Crystal	Space group	System	Method	Result	lab value
SrAgAs	Immm	-	r2SCAN meta-GGA	elastic Debye temperature 255.3 K	SrAgAs (P63/mmc): Debye temperature = 220 K (single crystal, calorimetric, low-temperature Cp/T fit with T^3 and T^5 terms)
CaIrO3-type gallia	Cmcm	-	r2SCAN meta-GGA	density 6.715 g/cm³; mean distance to the nearest neighbour 1.956 Å; lattice constant a 2.782 Å; lattice constant b 9.265 Å; lattice constant c 7.193 Å; shortest distance from Ga to another atom 1.947 Å	Ga2O3 (α, R-3c): density = 6.44 g/cm³ (X-ray density)
triclinic Rb2PdPtO4	P1, #1	-	SevenNet-0 (machine-learned potential)	volume 22.6 Å³/atom	-
lead zirconium oxide	P2$_{1}$/m	-	HSE06 hybrid DFT	lattice constant a 5.624 Å; lattice constant b 3.478 Å; lattice constant c 7.178 Å; density 8.250 g/cm³; mean distance to the nearest neighbour 2.117 Å; β of the conventional cell 96.69 °	PbZrO3 (Pbam): density = 8.3 g/cm³
NbMo$_{2}$O$_{8}$	P-3m1	-	rev-vdW-DF2	volume 15.8 Å³/atom	-
CuNiSbS$_{3}$	P2$_{1}$2$_{1}$2$_{1}$	+0.5% biaxial strain in the (001) plane	r2SCAN meta-GGA	hole mass (harmonic mean over directions) 0.907 m_e; energy relative to the unstrained cell 0.199 meV/atom; mean in-plane stress, positive in tension 0.462 GPa	-
Co2IrNi	P4/mmm	-	SOGGA11	volume 12.3 Å³/atom	-
ZrNbSi$_{2}$	P-6m2	at 5 GPa	OFR2	density of states within about 0.2 eV of the Fermi level 0.469 states/eV per atom; mean Fermi velocity 5.474 10⁵ m/s	-